DFT-r2SCAN run on Na3Sr3GaAs4 [P63mc] finished: average volume per atom = 27.4 Å^3/atom [lab value: volume = 27.33 Å³/atom (diffraction)]
r2SCAN+rVV10 run on SrPbMnS4 [Fdd2, orthorhombic] finished: magnetization M = 0.00 μB/atom
DFT-r2SCAN run on half-Heusler ZrNiSn [F-43m, cubic] finished: mass density = 7.80 g/cc, formation energy with respect to competing phases = -205 meV/atom, cohesive energy of the solid = 5.26 eV per atom [lab value: density = 7.81 g/cm³ (MgAgAs type, X-ray density, X-ray powder diffraction)]
DFT-r2SCAN run on SbO2(OH) [P2_1/c, monoclinic] finished: bulk modulus = 81 GPa
DFT-r2SCAN run on (103) ScSbTe3 surface [Pnma, orthorhombic] finished: surface energy γ = 0.14 J/m^2
HSE06 with spin-orbit coupling run on PdAuO2 [P2/m] finished: computed band gap E_g = 0.63 eV
DFT-r2SCAN run on SrTe2 [I4/mcm, tetragonal] finished: bulk modulus = 35 GPa
r2SCAN+U run on VB2O4 [Pbcn, orthorhombic] finished: mass density = 3.20 g/cc, formation energy with respect to competing phases = 104 meV/atom
r2SCAN+D4 run on P4S10 [P-1, triclinic] finished: average volume per atom = 25.4 Å^3/atom
DFT-r2SCAN run on BaP3 [C2/m] finished: magnetization M = 0.00 μB/atom
DFT-r2SCAN run on Sc2TeS [R3m] finished: average volume per atom = 21.2 Å^3/atom
DFT-r2SCAN run on Y3Fe2Si3 [Cmcm, orthorhombic] finished: formation energy from the elements = -0.64 eV per atom
DFT-r2SCAN run on CsLi2(OH)3 [P2_1/m, monoclinic] finished: bulk modulus = 27 GPa
PBEsol+DMFT at 600 K with a fixed double counting, paramagnetic run on Sc2Ni3Ga5 [Cmc2_1, orthorhombic] finished: paramagnetic DMFT band gap = 0.0 eV, m*/m_band (DMFT) = 1.09, γ_DMFT per f.u. = 10.5 mJ/(mol K²), maximum DMFT instantaneous local moment √⟨m_z²⟩ = 0.99 μB, largest persistent on-site moment along one axis in the paramagnetic DMFT solution = 0.05 μB
DFT-r2SCAN run on (102) CePdPtGe2 surface [P4/nmm, tetragonal] finished: surface energy γ = 1.27 J/m^2
DFT-r2SCAN run on Fe2Pt [I4/mmm, tetragonal] finished: magnetization M = 2.14 μB/atom
DFT-r2SCAN run on Cd2PtO4 [Pbam, orthorhombic] finished: bulk modulus = 164 GPa
DFT-r2SCAN run on (10-10) LaAg2Al3 surface [P6/mmm, hexagonal] finished: surface energy γ = 1.04 J/m^2
DFT-r2SCAN run on Y2ZnSi3 [Imm2], (105) surface finished: surface energy γ = 1.13 J/m^2
DFT-r2SCAN run on Ce3Ta2N6 [I4/mmm, tetragonal] finished: critical shear strain γ_c at peak stress = 20 %, (001)[100] ideal shear strength = 10.61 GPa
DFT-HSE06 run on La2Co2O3Te2 [I4/mmm, tetragonal] finished: computed band gap E_g = 2.26 eV
G₀W₀@r2SCAN (with r2SCAN's spin-orbit coupling added) run on Ca6HfSe8 [Fm-3m, cubic] finished: computed lowest direct energy gap at the G0W0 level including spin–orbit interaction = 3.39 eV, computed G0W0+SOC direct–fundamental gap difference = 0.00 eV
r2SCAN+DMFT at 600 K run on Ruddlesden–Popper Sr3V2O7 [I4/mmm], double counting: following, kelvin: 600 finished: magnetic-ion character at the poorer band edge in DMFT, set to 0 if gapless or if a wide band determines the gap = 0.00 %
DFT-r2SCAN run on HgBeTe2 [I-42d, tetragonal] finished: average volume per atom = 28.2 Å^3/atom